Simulation summary

Compound, Space group, System, Functional, Result, experiment
orthorhombic MgCuSe₂(100) slab, Pmn2₁, t_film = 6.0 Å, DFT (PBEsol), surface formation energy 0.45 J m⁻², -
tetragonal GeS₂, P4₂/nmc, -, PBE+D3(BJ), lattice constant a 3.486 Å; c-axis lattice parameter 10.84 Å; density ρ 3.446 g/cm³; mean distance to the closest neighbouring atom 2.250 Å; average interlayer distance d 5.421 Å, "a = 3.469, c = 10.975 Å (powder, Rietveld refinement); GeS2 (orthorhombic, Fdd2): density 2.94 g/cm³ (single crystal)"
coesite (SiO₂), -, -, HSE06@PBE, calculated maximum gap around the Fermi energy 7.584 eV; calculated highest occupied to lowest unoccupied eigenvalue gap 7.584 eV, SiO2 (phase not stated): band gap 9.0 eV (indirect)
ferrite (Fe), -, "substitutional Ni (Ni_Fe), 3.12% Ni-doped", DFT (PBE), electronic DOS in a window of about ±0.4 eV centered on the Fermi energy 0.945 states/eV per atom; near-EF spin polarization 16.52 %; net spin magnetisation per cell 71.44 Bohr magnetons; maximum atom-resolved spin moment 2.351 Bohr magnetons, -
LiLu2Pt, Fm-3m, "(110) surface, 7.2 Å film", r2SCAN meta-GGA, electronic DOS in a window of about ±0.2 eV centered on the Fermi energy 0.880 states/eV per atom, -
rhombohedral AuAg(101̄0) slab, R3̄m, t_film = 4.2 Å, DFT (PBE), electronic DOS in a window of about ±0.2 eV centered on the Fermi energy 0.308 states/eV per atom, -
tetragonal ReTcO₆, P4/mmm, "neutral antisite Re on the Tc sublattice (Re_Tc), 32-atom supercell", DFT (PBE), electronic DOS in a window of about ±0.4 eV centered on the Fermi energy 0.257 states/eV per atom, -
NaH, Fm-3m, -, r2SCAN meta-GGA, V/N 13.8 Å^3/atom, volume 14.53 Å³/atom (diffraction)
monoclinic TiNb₅C₃N₃, Cm, "O-on-C substitution (O_C) (site 2 of 3), 16.7% O-doped", DFT (PBEsol), electronic DOS in a window of about ±0.4 eV centered on the Fermi energy 0.378 states/eV per atom, -
tetragonal HfZrSiGeO₈, I4̄m2, -, HSE06 hybrid DFT, calculated VBM–CBM gap 6.43 eV, -
rhombohedral AlInGa₂S₆, R3, -, DFT (PBEsol), harmonic average of the effective mass of holes over crystal directions 0.606 m_e; Hill-averaged shear modulus GH 34.67 GPa; VRH Young's modulus 92.68 GPa; maximum zone-centre vibrational frequency of the computational cell 377.0 cm^-1; excess enthalpy over a mechanical mixture of R3c InGaS₃ and R3c AlGaS₃ 1.581 meV per atom; ν (Hill average) 0.337, -
orthorhombic ordered Zr₀.₂₅Ti₀.₇₅O₂, C222, "neutral Ti self-interstitial (Tiᵢ), 36-atom supercell", DFT (PBE), maximum change in position of a host atom 0.534 Å, -